First-principles data

## ZnGa₃AsTe₄ [P1], keeping the ZnIn₃AsTe₄ lattice
HSE results
computed bandgap: 1.20 eV

## tetragonal Cu₂CdGeSe₄, uniaxial [110] strain of +2.4%, laterally clamped
BLYP+D3 results
computed bandgap: 0.00 eV
experiment: unstrained Cu2CdGeSe4 (I-42m): band gap = 1.29 eV (300 K)

## ordered Ta₀.₅Nb₀.₅As [Imm2], ε_biax = +2.4% in the (001) plane
HSE results
computed bandgap: 0.00 eV

## WInO₄ [P3̄m1]
r²SCAN results
computed bandgap: 3.96 eV

## K₂MnCl₄Br₂ [I4/mmm], uniaxial strain ε = +2.4% along [001]
evGW0@r2SCAN results
computed bandgap: 3.27 eV

## Ta₂O₅ [Pmmn], uniaxial strain ε = -0.5% along [100]
WC results
computed bandgap: 2.05 eV
experiment: unstrained Ta2O5 (phase not stated): band gap = 4.0 eV (approximate)

## Ba₂CaS₃ [P3̄m1]
HSE results
computed bandgap: 3.07 eV

## Rh₄NiCu₅ [P3m1], ε_biax = -0.5% in the (0001) plane
HISS results
computed bandgap: 0.00 eV

## Nb₆Fe₇ [R3̄m], under 8 GPa pressure
HSE results
computed bandgap: 0.00 eV

## Mg₂Pb₂SSe₃ [P3m1]
HSE results
computed bandgap: 1.98 eV

## MnRh₅Cu₂ [I4/mmm], ε_biax = -0.8% in the (100) plane
PBEsol+DMFT results
computed bandgap: 0.00 eV

## W₂Ta₂S₅Te₃ [P3m1]
r2SCAN+D3(BJ) results
computed bandgap: 0.00 eV

## Zr₄N₄AtI₃ [Amm2]
r2SCAN+D3(BJ) results
computed bandgap: 1.20 eV

## pseudowollastonite-type SrSiO₃
B3PW91 results
computed bandgap: 6.77 eV

## PtPd₂NiGe₄ [Pm]
HSE results
computed bandgap: 0.00 eV

## Ag₂CuPS₄ [Aem2]
GGA-PBEsol results
computed bandgap: 1.01 eV

## Li₂CaPbCl₆ [R3], uniaxial strain ε = +3% along [0001]
HSE results
computed bandgap: 5.40 eV

## C₁₄H₁₂Br₄ [P1̄]
PBEsol0 results
computed bandgap: 4.08 eV

## antipolar orthorhombic HfO₂, under +4.5% shear between [001] and [010]
AK13 results
computed bandgap: 5.18 eV
experiment: unstrained HfO2 (monoclinic, P21/c): band gap = 5.8 eV

## Hf₂ZrSn₂Se₁₀ [P3̄m1]
HSEsol results
computed bandgap: 0.97 eV

## Sc₅Sb₄Se [I4/m], keeping the Sc₅Sb₄Te lattice
r²SCAN results
computed bandgap: 0.00 eV

## CrAlF₆ [P4/mmm], 120° spin spiral
HSE results
computed bandgap: 5.28 eV

## C₁₂H₈O₄S₄ [C222₁], ε_biax = +1.2% in the (001) plane
sX-LDA results
computed bandgap: 1.98 eV

## SrMgCr₂O₈ [I4̄m2]
CAM-B3LYP+SOC results
computed bandgap: 6.99 eV

## Pb4H6Cl10Si4 [P-1]
r2SCAN+D3(BJ) results
computed bandgap: 2.45 eV

## MnGa2Se4 [I-4], +1% uniaxial strain along [001]
DFT-LDA results
computed bandgap: 0.72 eV
experiment: MnGa2Se4 (I-4): optical gap = 2.5 eV (at 298 K, from a Tauc plot of absorption, on a single crystal)

## LaScO₃ [Imma]
HSE results
computed bandgap: 5.59 eV
experiment: LaScO3 (Pnma): band gap = 6.0 eV (onset of optical conductivity)

## NiAgRh₅ [R3m]
r²SCAN results
computed bandgap: 0.00 eV

## ScB₄N₅ [I4̄]
HSE results
computed bandgap: 4.85 eV

## 6H hexagonal perovskite Ba₃SrTa₂O₉
DD-r2SCANH results
computed bandgap: 6.88 eV

## IrMoO₅ [Amm2], under 6 GPa pressure
PBEsol+DMFT results
computed bandgap: 0.00 eV

## Nb3B2 [P4/mbm], +1.2% biaxial strain in the (001) plane
r²SCAN results
computed bandgap: 0.00 eV
experiment: unstrained Nb3B2 (P4/mbm): band gap = 0 eV (metallic, no gap)